Calculated properties

According to HSE06, Ga2YNaBr6 (space group P21/c) has a computed energy band gap of 4.06 eV.
At the HSE06, with the vacuum from r2SCAN+rVV10 level, the zirconium nitride fluoride(100) surface (space group P21/c) shows an ionization potential from the HSE06 hybrid functional of 6.28 eV and an electron affinity χ calculated with HSE06 of 2.99 eV.
According to our DFT code (r2SCAN), B-doped 4H-SiC (N_B = 10^17 cm⁻³, T_growth = 1425 °C, anion share = 0.8) has a log₁₀(p/cm⁻³) of 16.69 and a solute supersaturation Δμ of -0.711 eV.
At the HSE06 level, CaZrO3 (space group R-3) shows a computed energy band gap of 6.54 eV.
At the r2SCAN level, CsRh2P2 (space group I4/mmm) shows a crystallographic density Dx of 5.96 g/cm3, an E_coh of 4.54 eV atom⁻¹ and a DOS at the Fermi level of 0.27 per eV per atom.
At the VASP (PBE) and PyCCE level, NV⁻ in diamond (ε = (−1.5, +1.5, 0)%, [¹³C] = 1.1%) shows a C-13 Fermi contact constant AFC at C1 of 104 MHz, a nuclear-spin quantum memories per color center of 0.327, a spin dephasing time T2* of 2.30 µs and a transverse relaxation time T2 of 0.900 ms.
Experiment gives AuY (Pm-3m) a volume of 22.54 Å³/atom (diffraction). At the r2SCAN+rVV10 level, AuY (space group Cmcm) (nonmagnetic calculation) shows an atomic volume of 23.4 A^3/atom.
According to r2SCAN, LaZnGa (space group Pnma) has an atomic volume of 22.6 A^3/atom.
At the DFT code (PBE-D4) level, Cd-ZIF with H at the 2-position and N at the 4- and 5-positions of the linker shows a mass per unit volume of 0.806 g/cm3 and a largest included sphere Di of 13.3 angstrom.
According to vdW-DF-cx, SnCs2O2 (space group P21/m) has a formation energy of -1.47 eV atom⁻¹.
At the DD-r2SCANH level, 1T-silicon(IV) sulfide shows an excess of the smallest direct bandgap over the fundamental bandgap at the DD-r2SCANH level of 0.64 eV.
At the r2SCAN level, AlNd2O3N (space group I4mm) (remark: 4f moments left out) shows a total magnetic moment per atom of 0.00 μB per atom.
At the r2SCAN level, He in an interstitial position (He(i)) in V2Si (space group I422) shows a volume occupied by a single inserted He atom of 5.8 Å^3 and a net spin moment change of the simulation cell after inserting one helium atom of 0.20 μB.
According to our DFT code (PBEsol), Si: the Si(001) surface with 3 Cl, 1 P and 1 Si added, structure 46c694 has an E − E_initial of -0.22 eV.
At the r2SCAN level, RbLaNb2O7 (space group Imma) shows a crystallographic density Dx of 5.16 g/cm3, an E_compound − E_competing phases of 11 meV per atom and an E_coh of 6.50 eV atom⁻¹.
At the r2SCAN level, LaRh3Al2 (space group P6/mmm) shows a computed energy band gap of 0.00 eV.
At the a learned potential (on structures that it relaxed and DFT didn't) level, Ca4GeSbF (space group I4mm) (ion: Ca, by: vacancy, directions: 1) shows a Ca vacancy migration barrier from a machine-learned potential of 0.67 eV.
At the DFT code (PBEsol) level, Al2O3: the α-Al2O3(0001) surface with 2 F and 2 H added, structure e4a042 shows an E − E_initial of 1.46 eV.
According to r2SCAN+rVV10, TlNdTe4 (space group P4/nbm) has an atomic volume of 34.0 A^3/atom.
At the rev-vdW-DF2 level, Te3I (space group P4/nmm) shows an atomic volume of 35.4 A^3/atom.
At the VASP (PBEsol) level, Cu2O with 10^15.1 potassium dopant atoms per cubic centimetre, synthesized at 700 °C with the anion share set to 1 shows a thermal ionisation energy of the acceptor of 0.145 eV.
As measured, NbSe2Cl2 (P-1) has a volume of 23.68 Å³/atom (diffraction). According to r2SCAN+rVV10, NbSe2Cl2 (space group P-1) has an atomic volume of 23.8 A^3/atom.
According to HSE06+D3, HgS2O7 (space group P21/c) has a total magnetic moment per atom of 0.00 μB per atom.
At the r2SCAN level, Th2Na3KP4 (space group P-3m1) shows an atomic volume of 26.7 A^3/atom.
When TaAl3 (phase not stated) is measured, the work function is 3 eV (1500 K, approximate). According to r2SCAN+rVV10, the D022 tantalum trialuminide(110) surface has a work function of 4.09 eV.
According to PBE, the Nb8TiLa(001) surface (space group P4/nmm) has a work function of 2.78 eV.
At the HSE06, with the vacuum from r2SCAN+rVV10 level, the Bi2Ca2Ra2O(001) surface (space group I4/mmm) shows an ionisation energy (IE) of the most stable crystal face calculated with HSE06 of 2.72 eV and an electron affinity χ calculated with HSE06 of 1.80 eV.
At the HSE06 level, Co2BeO4 (space group Pnma) shows a computed energy band gap of 3.65 eV.
At the HSE06 level, SnMgLa2O6 (space group R-3) shows a computed minimum direct band gap of 6.09 eV.
At the GW (G₀W₀@r2SCAN) level, Ba2HfSiO6 (space group Fm-3m) shows a computed energy band gap of 6.35 eV.
According to r2SCAN+rVV10, caustic soda (space group Cmc21) has an energy of exfoliation of 26.1 meV/Å².
According to r2SCAN, Tb2ThAl6 (space group I41/amd) has an atomic volume of 20.8 A^3/atom.